Calculations on the (110) surface of RbBaHgBi in F-43m (5.9 Å film) with r2SCAN meta-GGA yield a surface energy of 0.26 J m⁻².
With r2SCAN meta-GGA, we obtain for a neutral tin-on-calcium antisite defect (Sn_Ca) in Ca₂Zn₃Ga₄Sn intermetallic in P4̄m2, #115 (30 atoms/cell) an average outward displacement of the defect's nearest neighbors of 0.013 Å and a maximum host-atom displacement Δr_max of 0.087 Å.
Calculations on TiPtCu₄ intermetallic in F4̄3m, #216 with EAM (force field) yield a G_VRH of 66.57 GPa, a VRH-averaged elastic modulus E of 176.1 GPa, a C11 of 238.7 GPa, a C12 of 129.4 GPa, a C44 of 75.96 GPa and a ν (Hill average) of 0.323.
With DD-r2SCANH, we obtain for a selenium atom occupying an oxygen lattice site (Se_O) (site 7 of 9) in strontium metasilicate (SrSiO₃) in P1̄, #2 (on 1 of 18 sublattice sites) a calculated largest E_g near the Fermi energy of 7.183 eV and a calculated occupied-unoccupied gap of 7.183 eV.
Calculations on Ga substituting for Sn (next to 1 Ge and 3 Sn) in Sn5Ge7 in P3 (1 in 15) with r2SCAN meta-GGA yield a N(E) within ~0.4 eV of E_F of 0.122 states/eV per atom.
With r2SCAN+rVV10, we obtain for the (001) facet of Ag₂Al intermetallic in C2/c, #15 (thickness t = 11.5 Å) a workfunction of 4.72 eV.
Calculations on a neutral tantalum vacancy defect (Vac_Ta) in ZrTaC₂ (zirconium tantalum carbide) in R3̄m, #166 (relative to the pure elements, supercell of 32 atoms) with r2SCAN+SOC yield a formation enthalpy of 5.81 eV.
Calculations on the (112̄0) facet of Hf₂NbMoC₄ (hafnium niobium molybdenum carbide) in R3m, #160 (thickness t = 8.0 Å) with r2SCAN+D3(BJ)+SOC yield a calculated energy band gap of 0.00 eV.
Calculations on NiCu₂AgAl intermetallic in Pm, #6 with MACE-MPA-0 (machine-learned potential) yield a bulk modulus B of 117 GPa.
With DFT (PBEsol), we obtain for a neutral uranium vacancy defect (Vac_U) in UWB₄ (uranium tungsten boride) in Cmmm, #65 (24 atoms/cell) (remark: doubtful) a total magnetization of the cell of 1.64 μB.
Calculations on Y2Cu4SnGe3 in C222 with N12 yield a N(E) within ~0.4 eV of E_F of 0.319 states/eV per atom.
Calculations on neutral oxygen at an interstitial site (Oᵢ) in TiFe₂Al intermetallic in P4/mmm, #123 (relative to the pure elements, supercell of 32 atoms) with r2SCAN+rVV10 (remark: doubtful: it includes the strain energy of another functional's geometry) yield a formation enthalpy of -2.74 eV.
Calculations on La₂CrGa₆ intermetallic in Fm3̄m, #225 with PET-OMat-S (machine-learned potential) (remark: not the ground state) yield a polycrystalline longitudinal sound velocity of 4.044 km/s, an isotropic aggregate V_S of 2.204 km/s and a Debye temperature from elastic wave velocities of 268.3 K.
Calculations on Nb₃Au₂ intermetallic in I4/mmm, #139 with r2SCAN meta-GGA yield an a-axis length of 3.402 Å and a cell length c of 15.28 Å. Measurements on it find a = 3.38, c = 15.18 Å (diffraction).
Calculations on a zirconium atom occupying a zinc lattice site (Zr_Zn) in zinc telluride (ZnTe) in F4̄3m, #216 (on 1 of 16 sublattice sites) with r2SCAN+D3(BJ)-ATM yield a ΔE_sub of 1.08 eV.
Calculations on a neutral V vacancy (8-fold site) in V6Mo5Ir in Immm (24-atom cell, from the pure elements) with MACE-MPA-0 (machine-learned potential) yield a formation enthalpy of 3.40 eV.
Calculations on a chlorine atom occupying a selenium lattice site (Cl_Se) in Hf₆FeSe₂ (hafnium iron selenide) in P31m, #157 (on 1 of 6 sublattice sites) with HSE06 hybrid DFT yield a N(E) within ~0.4 eV of E_F of 0.489 states/eV per atom.
With r2SCAN meta-GGA, we obtain for the (110) surface of Co2PdAl3 in P4/mmm (4.0 Å film) a N(E) within ~0.2 eV of E_F of 0.460 states/eV per atom, an electron spin polarization in an energy window around E_F of -11.69 % and a largest atomic spin magnetic moment of 1.375 μB.
With AM05, we obtain for Ag substituting for Mg in MgSO4 in Pmn21 (1 in 4) a total magnetization of the cell of 0.929 μB and a largest atomic spin magnetic moment of 0.420 μB.
With HSE06 hybrid DFT, we obtain for Ba₂PtCu intermetallic in R3m, #160 a N(E) within ~0.2 eV of E_F of 0.710 states/eV per atom.
With rVV10, we obtain for a 2D sheet of ordered In₀.₅Ga₀.₅Se in Pmma, #51 (2 monolayers) a cleaving energy of 0.31 J m⁻².
Calculations on Rb₃KSn₂I₁₂ (rubidium potassium tin iodide) in P1, #1 with MACE-MPA-0 (machine-learned potential) yield a formation energy per atom of -1.04 eV atom⁻¹.
Calculations on a chromium atom occupying a calcium lattice site (Cr_Ca) (10-fold site) in Ca3 O1 Si1 in Imma, #74 (16.7% Cr substitution) with r2SCAN+rVV10 yield a calculated occupied-unoccupied gap of 0.000 eV.
With r2SCAN meta-GGA, we obtain for a neutral chromium-on-niobium antisite defect (Cr_Nb) in NbCr intermetallic in Pm3̄m, #221 (32 atoms/cell) a N(E) within ~0.4 eV of E_F of 0.992 states/eV per atom.